CdTe [P3m1], neutral cadmium vacancy (VCd), 36-atom host supercell by PBE0 (remark: doubtful: the step to a band edge, which was taken from another method's bands, may not hold here) -> computed largest gap near EF 1.373 eV, computed occupied-unoccupied gap 0.718 eV; vs expt.: undoped CdTe (F-43m): band gap 1.45 eV (298 K)
cuprite (Cu2O) by SevenNet-0 (machine-learned potential) -> average volume per atom 13.1 Å3/atom; vs expt.: volume 12.96 Å³/atom (diffraction)
AlNbN2Br2 [Pm], 2D slab, N = 2 layers by PBE+D3(BJ) -> computed bandgap 1.03 eV
TiVO4(100) surface [Pmn21], 3.7 Å thin film by PBE+U -> highest spin moment of any atom 0.845 μ_B
AlInO3 [R3c], neutral aluminum antisite on the indium site (AlIn), pure-element reservoirs, 40-atom supercell by DFT (LDA) (remark: doubtful: it includes the strain energy of another functional's geometry) -> E_f -3.06 eV
MoSeTe [P63mc], phosphorus incorporated on the tellurium sublattice (PTe), 1 in every 8 substituted by vdW-DF (remark: doubtful: the moment doesn't fit the electron count, so bands are partly filled on this k-mesh) -> total magnetization of the cell 0.676 μ_B, highest spin moment of any atom 0.147 μ_B
MgZnO2 [Cm], Cu substituting for Zn (site 2 of 3), 1 in 9 by DFT-PBEsol -> substitutional energy 2.66 eV
rutile VO2 by DFT-PBEsol (remark: doubtful: it includes the strain energy of another functional's geometry) -> formation enthalpy -2.44 eV/atom; vs expt.: formation enthalpy -2.46 eV/atom (tetragonal)
NaScPd2 [P4/mmm] by DFT-PBE -> lattice constant a 3.212 Å, c 7.465 Å, density 6.054 g/cm³, nearest-neighbor distance averaged over all atoms 2.858 Å, minimum nearest-neighbour distance 2.769 Å
ZrPtSi2 [Pmn21] by DFT-PBEsol (remark: doubtful: it includes the strain energy of another functional's geometry) -> formation enthalpy -0.79 eV/atom
LuN(001) surface [Fm-3m], 7.1 Å thin film by DFT-PBE -> ionization potential (IP) 3.27 eV
AlWRu [P3m1], neutral tungsten antisite on the ruthenium site (WRu), 27-atom host supercell by DFT-PBE -> density of electronic states g(E) within roughly 0.4 eV on either side of the Fermi level 0.639 states/eV per atom
TiSi [Cmmm], zirconium incorporated on the titanium sublattice (ZrTi), 25% Zr doping by DFT (LDA) -> density of electronic states g(E) within roughly 0.4 eV on either side of the Fermi level 0.575 states/eV per atom
SnGe2C3 [Imm2], (010) surface, 15.0 Å film, hydrogen-capped by MACE-MPA-0 (machine-learned potential) -> surface formation energy with respect to the bulk and H2 molecules -0.645 J m-2
AuI [P42/ncm] by PBE+D3(BJ) -> CBM effective mass 0.52 m_0
ordered Sc0.5Al0.5N [P3m1], neutral nitrogen vacancy (VN) (next to 3 Al and 1 Sc), 36-atom host supercell by B3LYP -> computed largest gap near EF 2.368 eV, computed occupied-unoccupied gap 0.000 eV